First-principles data

## CuSnO3 (space group Pca21)
MACE-MPA-0 (machine-learned potential) results
ΔE_f: -1.2 eV/atom

## orthorhombic ordered Ti1.5Hf1.5N4 (space group Imm2)
PET-OMAD-S (machine-learned potential) results
ΔE_f: -1.6 eV/atom

## tetragonal Al2 Co1 Pt1 (space group P4/mmm)
DFT (LDA) results
DOS within ~0.2 eV of E_F: 0.533 states/eV per atom
average electron speed at the Fermi level: 4.470 10⁵ m/s
spin polarisation near the Fermi level: -2.67 %
maximum site-projected spin moment: 0.552 μ_B

## tetragonal Mn1 O6 Pb2 Ti1 (space group P4/mmm)
DFT-PBE results
lattice constant a: 3.937 Å
cell length c: 7.806 Å
calculated density: 8.416 g/cm^3
nearest-neighbor distance averaged over all atoms: 2.101 Å

## Rb2CaZnF6 (space group P4/mmm)
PET-MAD-S 1.6+D3(BJ) (machine-learned potential) results
V/N: 16 Å³/atom

## tetragonal Co2 Mo1 O10 Sr5 (space group I4/mmm)
PBE+U results
ΔE_f: -2.4 eV/atom

## monoclinic Ag1 Cd2 Fe1 Te4 (space group Cm), +3% biaxial strain parallel to (001)
DFT-r2SCAN results
net magnetization: 0.6 μB per atom

## orthorhombic MgSiN2 (space group Pna21), [100] axis strained uniaxially by +1%
HSE06@PBE results
computed band gap: 5.4 eV
experiment: unstrained MgSiN2 (wurtzite-type superstructure, orthorhombic, Pna21): band gap = 5.6 eV (powder, X-ray absorption and emission spectroscopy)

## orthorhombic Ag1 Cu1 Hg1 I4 (space group P222), +2.4% biaxial strain parallel to (100)
PBE+D3 results
remark: without LO-TO splitting
highest-frequency Γ mode without LO–TO splitting: 124 cm^-1

## orthorhombic Cs2 Hg1 Te2 (space group Pbam)
PET-MAD-S 1.6+D3(BJ) (machine-learned potential) results
V/N: 47 Å³/atom

## NbMoN2 (space group Pmm2)
DFT-PBEsol results
bulk modulus B_0: 358 GPa

## monoclinic Pt1 Se8 Sn2 Zr1 (space group C2/m)
DFT-HSE06 results
computed band gap: 0.7 eV